{"formula": "orthorhombic BaPuO3", "lab value": "volume 16.84 Å³/atom (diffraction)", "xc": "DFT-r2SCAN", "cell volume per atom [Å³/atom]": 16.9}